monoclinic Pb5S2I6 [C2/m]; OFR2; length of lattice vector a: 14.390 angstrom; b-axis length: 4.420 angstrom; c lattice constant: 14.624 angstrom; beta: 98.23 °; vs observed: a = 14.338, b = 4.437, c = 14.552 Å (single crystal, single-crystal X-ray diffraction, on the paper's own axes)
A15 Cr3Ga; optB88-vdW; length of lattice vector a: 4.581 angstrom; vs observed: a = 4.645 Å (Cr3Si type)
tetragonal LaAuSb2 [P4/nmm]; HSE06+D3; length of lattice vector a: 4.342 angstrom; c lattice constant: 10.388 angstrom; vs observed: a = 4.436, c = 10.432 Å (diffraction)
monoclinic MoOCl2 [C2/m]; r2SCAN; length of lattice vector a: 13.491 angstrom; b-axis length: 3.775 angstrom; c lattice constant: 6.552 angstrom; beta: 105.07 °; vs observed: a = 12.721, b = 3.755, c = 6.524 Å (monoclinic NbOCl2-type layered, on the paper's own axes)
orthorhombic La4FeSb2Se10 [Pbcm]; PBE0; length of lattice vector a: 15.642 angstrom; b-axis length: 7.954 angstrom; c lattice constant: 13.963 angstrom; vs observed: a = 15.596, b = 7.869, c = 13.96 Å (293 K, diffraction, on the paper's own axes)
hexagonal Sc5Si3 [P63/mcm]; PBE; length of lattice vector a: 7.896 angstrom; c lattice constant: 5.829 angstrom; vs observed: a = 7.861, c = 5.812 Å (cell quoted from ICSD entry 23932)
tetragonal rutile SnO2; rev-vdW-DF2; length of lattice vector a: 4.791 angstrom; c lattice constant: 3.231 angstrom; vs observed: a = 4.73, c = 3.18 Å (cassiterite)
FeSi-type RuGe; rev-vdW-DF2; length of lattice vector a: 4.869 angstrom; vs observed: a = 4.85 Å (cubic)
cubic NdB6 [Pm-3m]; r2SCAN; length of lattice vector a: 4.129 angstrom; vs observed: a = 4.11 Å (CaB6 type (D21))
delafossite AgInO2 [R-3m]; optB86b-vdW; length of lattice vector a: 3.298 angstrom; c lattice constant: 18.990 angstrom; vs observed: a = 3.276, c = 18.875 Å (3-layer polytype, powder X-ray diffraction)
C14 HfAl2; r2SCAN-L; length of lattice vector a: 5.216 angstrom; c lattice constant: 8.629 angstrom; vs observed: a = 5.23, c = 8.651 Å (Zn2Mg type)
elpasolite Cs2AgBiCl6; PBEsol; length of lattice vector a: 10.671 angstrom; vs observed: a = 10.793 Å (293 K, diffraction)
L12 PdCu3 [Pm-3m]; r2SCAN+rVV10; length of lattice vector a: 3.657 angstrom; vs observed: a = 3.662 Å (α', ordered Cu3Au type)
A15-type V3Ge; vdW-DF3-opt2; length of lattice vector a: 4.725 angstrom; vs observed: a = 4.769 Å (beta-W type (A15), X-ray diffraction)
monoclinic AuCl3 [P21/c]; r2SCAN0; length of lattice vector a: 6.779 angstrom; b-axis length: 11.140 angstrom; c lattice constant: 6.589 angstrom; beta: 113.98 °; vs observed: a = 6.57, b = 11.04, c = 6.44 Å (X-ray cell quoted from Acta Cryst. 11, on the paper's own axes)
orthorhombic Ba2SmInSe5 [Cmc21]; PBE; length of lattice vector a: 4.333 angstrom; b-axis length: 19.268 angstrom; c lattice constant: 13.450 angstrom; vs observed: a = 4.287, b = 18.805, c = 13.25 Å (153 K, diffraction, on the paper's own axes)